DFT results

| Compound | Space group | System | experiment | Theory | Remark | Volume per atom [Å³/atom] |
|---|---|---|---|---|---|---|
| NbW2 | I4/mmm, no. 139 | - | - | r2SCAN | - | 16.5 |
| B2AsSb | R3m, no. 160 | -3% uniaxial strain along [0001] | - | PBEsol | - | 15.4 |
| scheelite-type BaMoO4 | I41/a | - | volume = 16.67 Å³/atom (298 K, diffraction) | LDA | - | 15.7 |
| Ta2Si | I4/mcm, no. 140 | - | - | PBEsol | - | 15.8 |
| cubic Rb2GeF6 | Fm-3m, no. 225 | - | Rb2GeF6 (P63mc): volume = 16.35 Å³/atom (diffraction) | r2SCAN | doubtful | 17.0 |
| cubic Li2S | - | - | volume = 15.62 Å³/atom (diffraction) | revPBE | - | 16.0 |
| Ga | Cmce | -1% uniaxial strain along [100] | unstrained Ga (Cmce): volume = 19.47 Å³/atom (diffraction) | PBEsol | - | 19.0 |
| AgInSe2 | R-3m, no. 166 | - | AgInSe2 (I-42d): volume = 27.27 Å³/atom (diffraction) | r²SCAN+D4 | - | 22.2 |
| Al2BSb3 | I-4m2 | - | - | PET-OMat-S (machine-learned potential) | - | 26.1 |
| RuNi | P4/mmm, no. 123 | - | - | PBE | - | 12.3 |
| antifluorite K2S | - | - | volume = 33.65 Å³/atom (diffraction) | PBEsol | - | 32.6 |
| cubic BAs | F-43m | +3% biaxial strain in the (001) plane | unstrained BAs (F-43m): volume = 13.63 Å³/atom (diffraction) | PET-OMat-S (machine-learned potential) | - | 14.6 |
| InAlP2 | P3m1 | +0.8% biaxial strain in the (0001) plane | - | PBEsol | - | 23.1 |
| KYS2 | R-3m, no. 166 | - | volume = 25.54 Å³/atom (293 K, diffraction) | PBEsol | - | 25.0 |
| NbRuPtAl | P4mm, no. 99 | - | - | PBEsol | - | 14.7 |
| fcc Ir | Fm-3m | at 5 GPa | Ir (Fm-3m) at ambient pressure: volume = 14.15 Å³/atom (diffraction) | GFN1-xTB (tight binding) | - | 14.9 |
| SrPd5 | P6/mmm, no. 191 | - | volume = 18.66 Å³/atom (diffraction) | PBEsol | - | 18.1 |
| α-MgH2 | P42/mnm, no. 136 | at 2.5 GPa | MgH2 (P42/mnm) at ambient pressure: volume = 10.27 Å³/atom (diffraction) | LAK | - | 9.6 |
| LiCu3 | Pm-3m, no. 221 | - | - | PET-OMAD-S (machine-learned potential) | - | 11.4 |
| dolomite-type SrB2SnO6 | - | - | volume = 11.82 Å³/atom (diffraction) | PBEsol | - | 11.9 |
| face-centered cubic Zr | - | - | Zr (Im-3m): volume = 23.72 Å³/atom (diffraction) | EAM (force field) | - | 23.4 |
| rocksalt LaP | Fm-3m, no. 225 | at 2 GPa | LaP (Fm-3m) at ambient pressure: volume = 27.34 Å³/atom (diffraction) | r2SCAN | - | 27.3 |
| antifluorite Mg2Sn | - | at 3 GPa | Mg2Sn (Fm-3m) at ambient pressure: volume = 25.73 Å³/atom (diffraction) | r2SCAN | - | 24.3 |
| δ-Al3Ni2 | P-3m1, no. 164 | +3% uniaxial strain along [0001] | - | EAM (force field) | - | 15.9 |
| ZrTaSi2 | P4/mmm, no. 123 | - | - | PBEsol | - | 17.7 |
| MoCu2Al | F-43m | - | - | MACE-MPA-0 (machine-learned potential) | - | 13.4 |
| Cu3Au-type TiZn3 | - | - | volume = 15.20 Å³/atom (diffraction) | PET-OMat-S (machine-learned potential) | - | 15.1 |
| AlBN2 | P-4m2 | +4.5% biaxial strain in the (001) plane | - | PET-MAD-S 1.6 (machine-learned potential) | - | 8.5 |
| Ir2B | Fm-3m, no. 225 | - | - | PBE | - | 12.6 |
| zircon-type ScPO4 | I41/amd | - | volume = 10.50 Å³/atom (diffraction) | PBE | - | 10.8 |
| Zr2NbB6 | R-3m, no. 166 | - | - | PET-OMAD-S (machine-learned potential) | - | 9.7 |
| LiF | Fm-3m | - | volume = 8.17 Å³/atom (diffraction) | PET-OMAD-S (machine-learned potential) | - | 8.0 |